1. AgCdInSe3 (space group #122): HSE06 hybrid DFT theoretical smallest direct gap 1.05 eV
2. BiAsSe3 (space group #160): HSE06 hybrid DFT theoretical smallest direct gap 0.77 eV
3. AgHg2GaSe4 (space group #82): HSE06 hybrid DFT theoretical smallest direct gap 0.51 eV
4. BaRh2Ge4S6 (space group #61): r2SCAN meta-GGA theoretical smallest direct gap 1.59 eV
5. Mg3TeO6 (space group R-3): HSE06+D3 theoretical smallest direct gap 5.68 eV, theoretical band gap in the presence of spin-orbit coupling 5.45 eV, density 4.61 g/cc, energy above the convex hull of competing phases -45 meV atom⁻¹ [measured: density = 4.45 g/cm³ (single crystal, X-ray density, X-ray diffraction)]
6. ZnAs2 (space group #96): HSE06 hybrid DFT theoretical smallest direct gap 1.77 eV, theoretical band gap in the presence of spin-orbit coupling 1.74 eV, density 5.03 g/cc, energy above the convex hull of competing phases -85 meV atom⁻¹ [measured: ZnAs2 (P21/c): band gap = 0.92 eV, density = 5.08 g/cm³]
7. NaLuO2 (space group #166): HSE06 hybrid DFT theoretical smallest direct gap 5.59 eV, theoretical band gap in the presence of spin-orbit coupling 5.55 eV
8. RbTaI6 (space group R-3): HSE06 hybrid DFT theoretical smallest direct gap 1.80 eV, theoretical band gap in the presence of spin-orbit coupling 1.28 eV
9. Li2SnSeS2 (space group #36): HSE06 hybrid DFT theoretical smallest direct gap 3.17 eV, theoretical band gap in the presence of spin-orbit coupling 3.12 eV, density 3.26 g/cc, energy above the convex hull of competing phases 2 meV atom⁻¹
10. Mg3BiSb (space group #156): HSE06 hybrid DFT theoretical smallest direct gap 0.97 eV, theoretical band gap in the presence of spin-orbit coupling 0.00 eV, density 4.98 g/cc, energy above the convex hull of competing phases 8 meV atom⁻¹
11. AgPbSbTe3 (space group P3m1): HSE06 hybrid DFT theoretical smallest direct gap 0.74 eV
12. Ag2SnSe2S (space group #36): HSE06 hybrid DFT theoretical smallest direct gap 0.85 eV, theoretical band gap in the presence of spin-orbit coupling 0.80 eV
13. Na2GeO3 (space group Cmc21): HSE06 hybrid DFT theoretical smallest direct gap 5.16 eV, theoretical band gap in the presence of spin-orbit coupling 4.90 eV, density 3.31 g/cc, energy above the convex hull of competing phases -62 meV atom⁻¹ [measured: density = 3.31 g/cm³ (295 K)]
14. K2MgSnS4 (space group #82): HSE06 hybrid DFT theoretical smallest direct gap 3.65 eV, theoretical band gap in the presence of spin-orbit coupling 3.65 eV, density 2.53 g/cc, energy above the convex hull of competing phases 7 meV atom⁻¹
15. PrAuTe2 (space group #57): HSE06 hybrid DFT (remark: 4f levels left out) theoretical smallest direct gap 1.18 eV, theoretical band gap in the presence of spin-orbit coupling 0.95 eV
16. α-LiGaO2 (space group R-3m): HSE06 hybrid DFT theoretical smallest direct gap 6.15 eV, theoretical band gap in the presence of spin-orbit coupling 5.95 eV, density 5.13 g/cc, energy above the convex hull of competing phases 62 meV atom⁻¹ [measured: LiGaO2 (Pna21): band gap = 5.6 eV (powder, optical band gap); LiGaO2 (orthorhombic, Pna21): band gap = 5.6 eV; LiGaO2 (orthorhombic, point group mm2, Pna21): density = 4.187 g/cm³ (single crystal)]
17. Mg2CdS3 (space group #43): HSE06 hybrid DFT theoretical smallest direct gap 3.57 eV, theoretical band gap in the presence of spin-orbit coupling 3.55 eV
18. ZnO: HSE06 hybrid DFT theoretical smallest direct gap 2.51 eV, density 5.66 g/cc, energy above the convex hull of competing phases -961 meV atom⁻¹ [measured: band gap = 3.34 eV, density = 5.68 g/cm³ (zincite, from specific gravity)]
19. CuGaSnS4 (space group #82): HSE06+D3 theoretical smallest direct gap 2.31 eV, theoretical band gap in the presence of spin-orbit coupling 2.31 eV, density 4.30 g/cc, energy above the convex hull of competing phases 46 meV atom⁻¹
20. Pb2Ti3O8 (space group #12): HSE06 hybrid DFT theoretical smallest direct gap 3.00 eV
21. Ca5MnO6 (space group C2/m): HSE06 hybrid DFT theoretical smallest direct gap 4.40 eV
22. Ag2ZnGeS4 (space group #121): r2SCAN meta-GGA theoretical smallest direct gap 1.02 eV [measured: band gap = 2.5 eV (tetragonal)]
23. KVMoO6 (space group Pnma): HSE06 hybrid DFT theoretical smallest direct gap 4.45 eV
24. Ba2MgO3 (space group #15): HSE06 hybrid DFT theoretical smallest direct gap 5.08 eV